DFT results

TaZr2TiN4 (P4/mmm) | PET-OMat-S (machine-learned potential) | formation energy: -1.55 eV/atom
HfSiS4 (I4_1/amd) | r2SCAN | formation energy: -1.17 eV/atom
TiNbWAl5 (P4/mmm) | PET-MAD-S 1.6 (machine-learned potential) | formation energy: -0.25 eV/atom
KO3Br (R3m) | r2SCAN (remark: doubtful) | formation energy: -0.73 eV/atom; vs experiment: formation enthalpy = -360.2 kJ/mol (298 K)
AgGaSn (R3m) | PBE | formation energy: 0.08 eV/atom
HfNbSi2 (P4/mmm) | PBEsol | formation energy: -0.41 eV/atom
LiGa2 (Fm-3m) | PBEsol | formation energy: -0.01 eV/atom
TiMoCu2 (P-6m2) | PBEsol | formation energy: 0.22 eV/atom
WMoCSi (P3m1) | PET-MAD-S 1.6 (machine-learned potential) | formation energy: -0.14 eV/atom
TiTaGe2 (P4/mmm) | LDA | formation energy: -0.24 eV/atom
MgSnO2 (R3m) | MACE-MPA-0 (machine-learned potential) | formation energy: -1.85 eV/atom
WSiC2 (P-4m2) | PBE | formation energy: 0.44 eV/atom
Pb2NH (R-3m) | LDA | formation energy: 0.37 eV/atom
LaIn2 (P6_3/mmc) | PBEsol | formation energy: -0.55 eV/atom
Hf2NbCN2 (I4mm) | PBEsol | formation energy: -1.46 eV/atom
HfZrV2N4 (P4/mmm) | rVV10 (remark: doubtful: it includes the strain energy of another functional's geometry) | formation energy: -1.31 eV/atom
NbZrN2 (P-6m2) | PBEsol | formation energy: -1.58 eV/atom
HfTaC (P3m1) | PBE (remark: doubtful: it includes the strain energy of another functional's geometry) | formation energy: -0.63 eV/atom
strontium disilicide (R-3m) | PBE | formation energy: -0.32 eV/atom; vs experiment: SrSi2 (I41/amd): formation enthalpy = -120.9 kJ/mol (298 K, Knudsen effusion mass spectrometry and weight loss)
BP (P63/mmc) | PBE+D3 | formation energy: 0.71 eV/atom; vs experiment: BP (cubic, F-43m): formation enthalpy = -27.6 kcal/mol, or -0.598 eV/atom (298 K)
PbGeO4 (I4_1md) | PBEsol | formation energy: -1.26 eV/atom
D022 TaNi3 (I4/mmm) | vdW-DF2 (remark: doubtful: it includes the strain energy of another functional's geometry) | formation energy: -0.26 eV/atom
RbSe2 (I4/mmm) | PBEsol | formation energy: -0.48 eV/atom
TaWN (P3m1) | vdW-DF-cx | formation energy: -0.59 eV/atom